minium (red lead), at the r²SCAN equilibrium geometry | DD-r2SCANH with spin-orbit coupling | calculated band gap: 2.59 eV [lab value: band gap = 2.25 eV (red lead)]
barium manganese fluoride in Cmc2₁, No. 36 | rev-vdW-DF2 | calculated band gap: 2.57 eV
CeWO4Cl in Pc, on the r2SCAN+U structure | CAM-B3LYP | calculated band gap: 6.29 eV
BiCuOSe in P4/nmm | HSEsol | calculated band gap: 1.12 eV [lab value: band gap = 0.82 eV (ZrSiCuAs type)]
marcasite-type osmium diphosphide in Pnnm, No. 58, at the r²SCAN equilibrium geometry | an optimally tuned hybrid with spin-orbit coupling | calculated band gap: 1.06 eV [lab value: band gap = 1.2 eV (powder, 300 K, optical reflectance)]
OsSe2 in Pa-3 | LAK | calculated band gap: 0.34 eV
NaInTe₂O₆ in Pbca, No. 61, at the r²SCAN equilibrium geometry | G₀W₀@HSE06 | calculated band gap: 5.49 eV
cristobalite-like boron phosphate | PBE+D3 | calculated band gap: 7.38 eV
perovskite potassium cobalt fluoride | vdW-DF2 | calculated band gap: 0.93 eV
palmierite-type strontium phosphate | r2SCAN0 | calculated band gap: 8.80 eV
Bi₂SrO₆ in P3̄1m, No. 162 | HSE06, corrected for spin-orbit coupling | calculated band gap: 2.96 eV [lab value: optical gap = 2.0 eV (diffuse reflectance)]
CaMgSi in Pnma | hybrid DFT (HSE06) | calculated band gap: 0.28 eV [lab value: band gap = 0.26 eV (photoemission)]
lithium zinc phosphide in F4̄3m, No. 216 | PBE0 | calculated band gap: 2.55 eV [lab value: band gap = 2.04 eV (direct)]
In₃AgK₂Se₆ in C2/c, No. 15, geometry optimized at the r²SCAN+rVV10 level | HLE17 | calculated band gap: 1.79 eV
holmium orthovanadate in I4₁/amd, No. 141 | SCAN (remark: 4f levels left out) | calculated band gap: 3.33 eV [lab value: band gap = 3.79 eV (optical absorption)]
Zn₂MoO₇Se in P2₁, No. 4, at the r²SCAN equilibrium geometry | G₀W₀@HSE06 | calculated band gap: 6.62 eV